DFT results

InAl2NAs2 (P3m1), -1.5% biaxial strain in the (0001) plane by PET-OMAD-S (machine-learned potential) -> atomic volume 19.7 Å³ per atom
orthorhombic Ti₂TaN₃ (Immm) by GGA-PBEsol -> atomic volume 9.7 Å³ per atom
orthorhombic RuPtO₄ (Cmmm) by MS0 -> atomic volume 10.7 Å³ per atom
Cs2Rb2Au2HCl (P2/m) by PET-OMat-S (machine-learned potential) -> atomic volume 42.0 Å³ per atom
tetragonal RhPt₂Sn (P4/mmm), -1.2% uniaxial strain along [110] by HSE -> atomic volume 15.6 Å³ per atom
cubic HfRuIrAl (F-43m) by DFT-LDA -> atomic volume 14.7 Å³ per atom
orthorhombic CoPS (cobalt phosphosulphide) (Pmn2₁) by TM -> atomic volume 13.2 Å³ per atom
trigonal ordered Sr₀.₅Ca₀.₅AuGa (P-3m1), -1.5% uniaxial strain along [1-100] by r²SCAN -> atomic volume 23.1 Å³ per atom
trigonal TlGa₂Al₃As₆ (P3m1) by r²SCAN -> atomic volume 24.0 Å³ per atom
cubic InN (indium mononitride) (F-43m) by mBEEF -> atomic volume 15.7 Å³ per atom [experiment: InN (P63mc): volume = 15.39 Å³/atom (diffraction)]
tetragonal ordered Hg₂Se₀.₅S₀.₅Po (I-4) by GGA-PBEsol -> atomic volume 32.0 Å³ per atom
ZnSnP2 (P-4m2), +1% biaxial strain in the (001) plane by MACE-MPA-0 (machine-learned potential) -> atomic volume 23.6 Å³ per atom